In experiments on Na2Cu2Si4O11 (P-1), the volume is 13.62 Å³/atom (298 K, diffraction). PBE gives Na2Cu2Si4O11 (P-1) a volume of 14 Å³/atom.
r²SCAN+rVV10 predicts that Sr2Cr3As2O2 (I4/mmm) has a volume of 17 Å³/atom.
vdW-DF-cx gives TlCaI3 (R3c) a volume of 42 Å³/atom.
r2SCAN gives Nb2S5 (P21/m) a volume of 22 Å³/atom.
r2SCAN predicts that Tm6InSn (Fm-3m) has a volume of 27 Å³/atom.
As measured, BaMoO4 (I41/a) has a volume of 16.67 Å³/atom (298 K, diffraction). r²SCAN+rVV10 predicts that scheelite-type BaMoO4 (I41/a) has a volume of 16 Å³/atom.
r2SCAN gives Th3PaN (Pm-3m) a volume of 25 Å³/atom.
r²SCAN+rVV10 predicts that Tl2HgTe2 (Ibam) has a volume of 35 Å³/atom.
r2SCAN gives Rb2Li2GeO4 (P-1) a volume of 15 Å³/atom.
r²SCAN+rVV10 predicts that Cs3SeI (Pnma) has a volume of 56 Å³/atom.
In the lab, Sb2O5 (C2/c) shows a volume of 11.37 Å³/atom (diffraction). r²SCANh gives Sb2O5 (C2/c) a volume of 11 Å³/atom.
r2SCAN predicts that Th3Fe4Ge4 (I4/mmm) has a volume of 19 Å³/atom.
r2SCAN predicts that BeSi4As2 (I4_1/amd) has a volume of 19 Å³/atom.
PBEsol gives MgRe4Si2 (P4_2/mnm) a volume of 15 Å³/atom.
r²SCAN+rVV10 gives Pd2BrCl3 (P1) a volume of 24 Å³/atom.
r²SCAN+rVV10 gives CdFeI4 (I-4) a volume of 39 Å³/atom.